Calculated properties

According to the RPA on formation and cohesion (on PBEsol's orbitals), B2 FeSi has a formation energy E_f at the RPA level of -0.28 eV per atom and a cohesive energy in the random-phase approximation of 4.50 eV per atom. Experiment gives FeSi (P213) a formation enthalpy of -76.9 kJ/mol (298 K).
At the the RPA on formation and cohesion (on PBEsol's orbitals) level, ZrNiAl-type AlPdY shows a formation energy E_f at the RPA level of -0.91 eV per atom and a cohesive energy in the random-phase approximation of 4.50 eV per atom.
At the the RPA on formation and cohesion (on PBEsol's orbitals) level, orthorhombic MgNiSi (Cmcm) shows a formation energy E_f at the RPA level of -0.38 eV per atom.
According to the RPA on formation and cohesion (on PBEsol's orbitals), hexagonal PbRh (P6/mmm) has a formation energy E_f at the RPA level of -0.12 eV per atom and a cohesive energy in the random-phase approximation of 4.23 eV per atom. When it is measured, the formation enthalpy is -33 kJ/mol (high-temperature direct synthesis calorimetry).
According to the RPA on formation and cohesion (on PBEsol's orbitals), tetragonal GaTcTi2 (P4/mmm) (remark: from hcp Ti) has a formation energy E_f at the RPA level of -0.57 eV per atom.
According to the RPA on formation and cohesion (on PBEsol's orbitals), orthorhombic PV2 (Pnma) has a formation energy E_f at the RPA level of -0.82 eV per atom and a cohesive energy in the random-phase approximation of 5.29 eV per atom.
According to the RPA on formation and cohesion (on PBEsol's orbitals), cubic Ca2LiTl (Fm-3m) has a formation energy E_f at the RPA level of -0.29 eV per atom and a cohesive energy in the random-phase approximation of 1.95 eV per atom.
According to the RPA on formation and cohesion (on PBEsol's orbitals), full-Heusler Ru2SiTi (remark: from hcp Ti) has a formation energy E_f at the RPA level of -0.89 eV per atom.